Computed values

HfIr₆Si₄ [#187] by r²SCAN => volume 14 Å³ per atom
CuAuTeSe₃ [#11] by r²SCAN => volume 24 Å³ per atom
Sr2Ca6PtAg [Fm-3m] by r²SCAN => volume 40 Å³ per atom
Sc₆AgGa₅ [#65] by r²SCAN => volume 19 Å³ per atom
Zr₅CuBi₃ [#193] by r²SCAN => volume 22 Å³ per atom [observed: volume = 22.81 Å³/atom (293 K, diffraction)]
K₃CaF₆ [#14] by r²SCAN => volume 18 Å³ per atom
Ti₂Ir₃In [#123] by r²SCAN => volume 16 Å³ per atom
Ni₂Ge₃ [#62] by r²SCAN => volume 15 Å³ per atom
β-AlH₃ by r²SCAN => volume 11 Å³ per atom [observed: AlH3 (Pnnm): volume = 9.52 Å³/atom (293 K, diffraction)]
Sr₂AuN [#166] by r²SCAN => volume 24 Å³ per atom [observed: Sr2AuN (Cmcm): volume = 23.61 Å³/atom (diffraction)]
Tl₂Ca(SeO₃)₂ [#12] by r2SCAN+rVV10 => volume 17 Å³ per atom
Ti₄AuAlN₂ [#187] by r²SCAN => volume 13 Å³ per atom
C11H17N3O4S [P-1] by r2SCAN+rVV10 => volume 9 Å³ per atom
CsKPo [#129] by r2SCAN+rVV10 => volume 49 Å³ per atom
La₂Bi [#139] by r2SCAN+rVV10 => volume 34 Å³ per atom
CaFe₃(CO₃)₄ [#146] by r2SCAN+U => volume 11 Å³ per atom
La₂MnInSe₅ [#36] by r2SCAN+rVV10 => volume 25 Å³ per atom
CaIr2Zn5 [Immm] by r²SCAN => volume 18 Å³ per atom
Ba₃Pt₈Ga [#160] by r²SCAN => volume 21 Å³ per atom
CsLi₂TcBr₈ [#2] by r2SCAN+rVV10 => volume 29 Å³ per atom
ErAuIn [#189] by r²SCAN => volume 22 Å³ per atom [observed: volume = 21.80 Å³/atom (diffraction)]
TlInAl₂Br₈ [#148] by r2SCAN+rVV10 => volume 33 Å³ per atom
Na₃SiH₇ [#12] by r²SCAN => volume 11 Å³ per atom
RbK₂LuV₂O₈ [#164] by r²SCAN => volume 16 Å³ per atom
TiIrPdAl [#119] by r²SCAN => volume 14 Å³ per atom
HfTa₂Ru₃ [#123] by r²SCAN => volume 16 Å³ per atom
CaMn₃O₆ [#14] by r2SCAN+U => volume 11 Å³ per atom [observed: volume = 10.85 Å³/atom (diffraction)]
C₁₂H₁₀Br₂O₆ [#14] by r2SCAN+rVV10 => volume 11 Å³ per atom [observed: volume = 11.84 Å³/atom (150 K, diffraction)]
KAcO2 [R-3m] by r²SCAN => volume 20 Å³ per atom
BeCN₂ [#122] by r²SCAN => volume 9 Å³ per atom
V₄GeAsN₂ [#187] by r²SCAN => volume 12 Å³ per atom
Ca₂NbMoO₆ [#12] by r2SCAN+U => volume 12 Å³ per atom